Calculated properties

At the PBE level, ordered Ga<sub>1.5</sub>Al<sub>0.5</sub>O<sub>3</sub> (#146) shows a calculated direct band gap of 3.165 eV. Experimentally, Ga1.5Al0.5O3 (alloy, monoclinic beta, C2/m) has a band gap of 5.15 eV (film, XPS energy loss onset). At the LDA level, SnGeO2 (P4/nmm) (+1.6% biaxial strain in the (001) plane) shows a calculated direct band gap of 1.880 eV. According to GW (G0W0@PBE), orthorhombic germanium(II) sulfide (biaxially strained by +3% in the (100) plane, cell otherwise fixed) has a calculated direct band gap of 2.022 eV. Experiment gives unstrained GeS (Pnma) a smallest direct gap of 1.7 eV (single crystal, 20 K, photoreflectance). According to HSE06, elpasolite cesium lithium lanthanum chloride (#225) (+2.25% shear, axes [001] and [110]) has a calculated direct band gap of 6.311 eV. According to PBE, GeSi4C5 (I-4m2) has a calculated direct band gap of 1.837 eV. According to r²SCAN+D3(BJ), AlB<sub>7</sub>N<sub>8</sub> (#25) (at 3 GPa) has a calculated direct band gap of 3.050 eV. According to PBE0@PBE, orthorhombic Cs4HFI2 (Cmmm, orthorhombic) has a calculated direct band gap of 4.836 eV. At the HSE06@PBE level, InGaAlN<sub>3</sub> (#8) shows a calculated direct band gap of 2.404 eV. According to GLLB-SC, GeBi<sub>4</sub>Te<sub>7</sub> (#164) (-1.5% uniaxial deformation along [1-100]) has a calculated direct band gap of 0.869 eV. In the lab, unstrained GeBi4Te7 (P-3m1) shows a band gap of 0.22 eV (0 K). At the PBE level, ordered Ga<sub>0.5</sub>Al<sub>0.5</sub>N (#8) ((001) plane strained biaxially by +1.2%) shows a calculated direct band gap of 2.632 eV. At the rVV10 level, Sc<sub>2</sub>Ge<sub>2</sub>Te<sub>5</sub> (#164) (-4.5% uniaxial deformation along [1-100], cell otherwise fixed) shows a calculated direct band gap of 0.624 eV. At the GW (G0W0@PBE) level, rocksalt lead(II) telluride (at 3 GPa) shows a calculated direct band gap of 0.754 eV. Measurements on PbTe (rocksalt, Fm-3m) at ambient pressure find a smallest direct gap of 0.32 eV (300 K). At the PBEsol+D3(BJ) level, InGa6AlN8 (Cm) shows a calculated direct band gap of 1.577 eV. At the GW (G0W0@PBE) level, Ge<sub>4</sub>OS<sub>3</sub> (#6) shows a calculated direct band gap of 1.772 eV. According to HSE06@PBE, ordered In<sub>0.5</sub>Al<sub>0.5</sub>Sb (#156) has a calculated direct band gap of 1.095 eV. According to GW (G0W0@LDA), PbBr2 (Cmce) (remark: doubtful: a label or description may not fit the structure that was computed) has a calculated direct band gap of 3.824 eV. In the lab, PbBr2 (Pnma) shows a band gap of 4.1 eV (8 K, two-photon excitation spectroscopy).